DFT results

orthorhombic WReO6 (space group Cmmm, No. 65) / r²SCAN (remark: doubtful) / formation enthalpy -1.94 eV per atom
rhombohedral Ga2TeSe (space group R3m, No. 160) / PBE+D3(BJ) / second-order elastic constant C33 35.93 GPa / second-order elastic constant C44 10.35 GPa / Poisson's ratio (Hill) 0.250
monoclinic cobalt monogermanide (space group C2/m, No. 12), (001)-plane biaxial strain: +2.4% / PET-OMAD-S (machine-learned potential) / V/N 13.2 Å³/atom
brannerite-type manganese metavanadate (space group C2/m, No. 12), (010)-plane biaxial strain: -2% / PET-OMat-S (machine-learned potential) / E_strained − E_unstrained 3.535 meV/atom / mean in-plane normal stress in the tension-positive convention -2.675 GPa
cubic Ba2CaWO6 (barium calcium tungstate) (space group Fm-3m, No. 225) / HSE06@PBE / theoretical bandgap energy 4.61 eV; vs experiment: Ba2CaWO6 (I4/m): optical gap 3.6 eV (at room temperature, from the onset of optical absorption)
tetragonal IrRh4Al5 (space group P4/m, No. 83) / PET-OMat-S (machine-learned potential) / Hill shear modulus 94.31 GPa / VRH Young's modulus 243.9 GPa / second-order elastic constant C11 318.4 GPa / second-order elastic constant C12 123.7 GPa / second-order elastic constant C13 146.1 GPa / second-order elastic constant C33 300.0 GPa
hexagonal Na2OsO4 (space group P-62m, No. 189), (0001)-plane biaxial strain: -3.6% / PBE (remark: doubtful: the gap is so narrow that the bands may be inverted) / effective mass of electrons 8.12 m0
Ga6AlN7 (space group C2/m) / r2SCAN+SOC (remark: doubtful: it includes the strain energy of another functional's geometry) / formation enthalpy -0.34 eV per atom
monoclinic ScNbCl8 (space group P2, No. 3) / PBE+D3(BJ) / Hill shear modulus 5.92 GPa / VRH Young's modulus 15.21 GPa
LaFe2GeSi (space group P4/nmm) / PBE / formation enthalpy -0.41 eV per atom
ZrGe4SiN8 (space group C2/m) / HSE06 / theoretical bandgap energy 2.01 eV
SnSiGe2 (space group P3m1), -2.4% uniaxial strain along [11-20] / GFN1-xTB (tight binding) / E_strained − E_unstrained 3.445 meV/atom / uniaxial stress (tension positive) -1.691 GPa
In3SbSeTe5 (space group Cm) / r2SCAN+D3(BJ) (remark: doubtful: it includes the strain energy of another functional's geometry) / formation enthalpy -0.34 eV per atom
tetragonal CaPbHf2O6 (space group P4/mmm, No. 123) / PBE (remark: doubtful: it includes the strain energy of another functional's geometry) / formation enthalpy -2.95 eV per atom
orthorhombic CrMnO4 (space group Cmmm, No. 65), under 5 GPa / rSCAN / DOS near E_F (about ±0.2 eV) 0.205 states/eV per atom / spin polarization around the Fermi energy -98.87 % / highest spin moment of any atom 2.595 μ_B
tetragonal Ba2ZrTiO6 (space group P4/mmm, No. 123), uniaxially strained by +2.4% along [100] / rigid-ion Morse (force field) / V/N 13.9 Å³/atom
orthorhombic Pb3CdSn2S6 (space group Cmmm, No. 65) / WC / DOS near E_F (about ±0.4 eV) 0.048 states/eV per atom
cubic Al4SbAs3 (space group P-43m, No. 215) / SCAN / bulk modulus B_0 71 GPa
MgNiCr4O8 (space group F-43m) / PBEsol / theoretical bandgap energy 0.00 eV
rhombohedral RuCoSi2Sb2 (space group R3m, No. 160), +1% equibiaxial strain in (0001), other strain components zero / PBEsol / average nearest-neighbour interatomic distance 2.539 Å / shortest Co nearest-neighbour distance 2.507 Å / largest Co–ligand distance in the first coordination shell 2.568 Å
orthorhombic Mg5ZnSe6 (space group Cmmm, No. 65) / PBEsol+D3 (remark: doubtful) / effective mass of electrons 0.21 m0
tetragonal Ga3P2As (space group I-4m2, No. 119), using the In3P2As cell parameters / PBE / second-order elastic constant C44 31.94 GPa / Poisson's ratio (Hill) -0.043 / isotropic aggregate V_P 4.088 km/s / isotropic aggregate V_S 2.950 km/s / Debye temperature derived from elastic moduli 314.6 K
cubic GeTe (space group Fm-3m) / PBEsol / V/N 25.7 Å³/atom; vs experiment: volume 26.81 Å³/atom (diffraction)
TaWCo4 (space group F-43m) / PBE / theoretical density 13.48 g/cc / average nearest-neighbour interatomic distance 2.488 Å / a-axis length 6.664 Å / mean bond length between the W site and its 16 nearest neighbours 2.793 Å